Computed values

crystal & space group & system & method & theoretical band-gap energy [eV] & experiment \\
\hline
Ag4InSn3Sb4 & #6 & - & DFT-HSE06 & 0.00 & - \\
KAg2VO4 & #121 & at 2.5 GPa & DFT-HSE06 & 2.46 & - \\
chalcopyrite MgSiP2 & I-42d & - & DD-r2SCANH & 2.15 & band gap 2.2 eV \\
KRb3Mg4Bi4 & #107 & - & DFT-HSE06 & 0.88 & - \\
BaMgTe2 & #63 & - & DD-RSH-CAM & 2.43 & - \\
InGeS3 & C2/m & -2% biaxial strain in the (001) plane & mBJ & 1.67 & - \\
MoIrNiZn & #119 & on the lattice of TaIrNiZn & DFT-HSE06 & 0.00 & - \\
Rb2ZrCl2I4 & #12 & +1.5% biaxial strain in the (001) plane & DD-r2SCANH+SOC & 4.10 & - \\
ZnO & F-43m & -2.4% uniaxial strain along [001] & PBEsol0 & 3.02 & unstrained ZnO (zinc blende, F-43m): band gap 3.27 eV \\
SnPbSi2 & #160 & - & DFT-r2SCAN & 0.00 & - \\
zinc blende aluminum monophosphide & #216 & - & DFT-HSE06 & 2.31 & band gap 2.41 eV (zincblende, 298 K, indirect) \\
RuCu3 & #139 & - & DFT-r2SCAN & 0.00 & - \\
Ra2LaBiO6 & #148 & - & B1WC & 3.53 & - \\
BaAg2GeS4 & I222 & - & DFT-HSE06 & 1.71 & BaAg2GeS4 (tetragonal, I-42m): band gap 2.02 eV \\
Ga4InAl2N7 & R3m & - & r2SCAN+rVV10 & 1.86 & - \\
Cu4TaNb3O12 & C2 & - & PBEsol+U & 1.97 & - \\
BaIn2P2 & #194 & - & DD-RSH-CAM+SOC & 0.64 & - \\
GeSi3 & #59 & +1.5% biaxial strain in the (001) plane & DFT-HSE06 & 0.88 & - \\
aluminium arsenide & - & +1% biaxial strain in the (111) plane & DFT-r2SCAN & 1.74 & unstrained AlAs (F-43m): band gap 2.17 eV (298 K) \\
ZrO2 & P42/nmc & -2% uniaxial strain along [001] & HSE12 & 6.04 & unstrained ZrO2 (tetragonal, P42/nmc): band gap 5.8 eV \\
Zn2STe & #160 & - & HISS+SOC & 1.26 & ZnS0.5Te0.5 (alloy): band gap 2.36 eV \\
Mg3HgTe4 & #215 & +3% uniaxial strain along [001], other dimensions held & DFT-r2SCAN & 1.46 & - \\
NdIr2 & Fd-3m & - & DFT-PBEsol & 0.00 & - \\
NbV2C2 & #166 & - & DFT (LDA) & 0.00 & - \\